Simulation summary

| formula | symmetry | case | method | remark | volume per atom [Å3/atom] | expt. |
|---|---|---|---|---|---|---|
| In<sub>5</sub>AgTe<sub>8</sub> | C2 | pressurized to 2 GPa | PBEsol | - | 32.1 | - |
| luzonite-type In<sub>0.75</sub>Ga<sub>0.25</sub>As | P-43m | - | PW91 | - | 28.0 | - |
| rhombohedral perovskite LaGaO<sub>3</sub> | - | - | PET-MAD-S 1.6+D3(BJ) (machine-learned potential) | - | 11.6 | volume 11.91 Å³/atom (diffraction) |
| MoVTiN<sub>3</sub> | P3m1 | pressurized to 2 GPa | PBEsol | - | 9.1 | - |
| Cu<sub>3</sub>Pd<sub>2</sub> | P4/mmm | - | PET-MAD-S 1.6 (machine-learned potential) | - | 12.9 | - |
| molybdenum monoarsenide | P6<sub>3</sub>/mmc | - | LDA | - | 15.6 | - |
| LiInPCl | P2/m | at 3 GPa | PBEsol | - | 18.8 | - |
| gamma-Si3N4 | Fd-3m | - | PET-OMat-S+D3(BJ) (machine-learned potential) | - | 8.3 | Si3N4 (P63/m): volume 10.39 Å³/atom (200 K, diffraction) |
| Mn2AsBr | P3m1 | at 3 GPa | rVV10 | - | 21.0 | - |
| CsCdBr3 | P63/mmc | +2% uniaxial strain along [11-20] | PBE+D3(BJ) | - | 34.5 | unstrained CsCdBr3 (P63mc): volume 34.87 Å³/atom (293 K, diffraction) |
| V<sub>2</sub>Hf<sub>3</sub>Se<sub>10</sub> | P-3m1 | +3% biaxial strain parallel to (0001) | PBE+D3(BJ) | - | 23.1 | - |
| tungsten trisulfide | Pm-3m | -2.4% biaxial strain parallel to (111) | r²SCAN | - | 24.9 | - |
| Ti<sub>5</sub>SiN<sub>8</sub> | F-43m | - | r²SCAN | - | 10.4 | - |
| FeCoZnSi | F-43m | at 9 GPa | BLYP | - | 12.0 | - |
| trigonal selenium | - | ε_[11-20] = -0.75%, uniaxial | r2SCAN+D3(BJ) | - | 26.9 | unstrained Se (P3121): volume 27.26 Å³/atom (diffraction) |
| CrTi<sub>3</sub>CN<sub>3</sub> | Cm | ε_[001] = -3%, uniaxial | r²SCAN | - | 9.3 | - |
| CuCoFe<sub>2</sub> | Pmmm | - | PET-OMat-S (machine-learned potential) | - | 11.4 | - |
| AlMn<sub>2</sub>P<sub>2</sub> | Cmmm | - | MACE-MPA-0 (machine-learned potential) | doubtful: it relaxed to a cell whose proportions differ from the given one's by over 8% | 14.6 | - |
| GaCuBTe<sub>4</sub> | I-4 | ε_[001] = -3%, uniaxial | AM05 | - | 25.6 | - |
| Hf<sub>2</sub>PbCaO<sub>6</sub> | P4mm | - | PBEsol | - | 13.8 | - |
| SnGeSi<sub>2</sub>O<sub>8</sub> | Cmm2 | -0.8% biaxial strain parallel to (100) | rigid-ion Morse (force field) | - | 9.4 | - |
| Na<sub>2</sub>H | P-3m1 | - | PBE+D3 | - | 20.3 | - |
| TaCo2 | Fd-3m | - | revTPSS | - | 12.2 | volume 12.59 Å³/atom (diffraction) |
| B<sub>2</sub>NP | R3m | +0.75% biaxial strain parallel to (0001) | PBE | - | 9.0 | - |
| 3R-MoSSe | R3m | +2% biaxial strain in the (0001) plane | GFN1-xTB (tight binding) | doubtful: it relaxed to a cell whose proportions differ from the given one's by over 8% | 19.4 | - |
| cubic strontium manganite | - | - | MACE-MPA-0 (machine-learned potential) | not the ground state | 11.7 | SrMnO3 (P63/mmc): volume 11.64 Å³/atom (diffraction) |
| Sn<sub>2</sub>LaNaO<sub>6</sub> | C2/m | - | PBE | - | 18.2 | - |
| IrS2 | Pnnm | - | revPBE | - | 17.1 | IrS2 (Pnma): volume 16.54 Å³/atom (diffraction) |
| Si<sub>4</sub>CSn<sub>3</sub> | Pm | ε_[010] = +3%, uniaxial | r²SCAN | - | 22.2 | - |
| Ba3ZnP2S | P4/mmm | at 1 GPa | PBE | - | 33.0 | - |
| ZnPbSeTe | P3m1 | - | SevenNet-l3i5 (machine-learned potential) | - | 33.2 | - |
| w-boron nitride | P6<sub>3</sub>mc | ε_[0001] = +2%, uniaxial | vdW-DF-cx | - | 6.1 | unstrained BN (F-43m): volume 5.91 Å³/atom (diffraction) |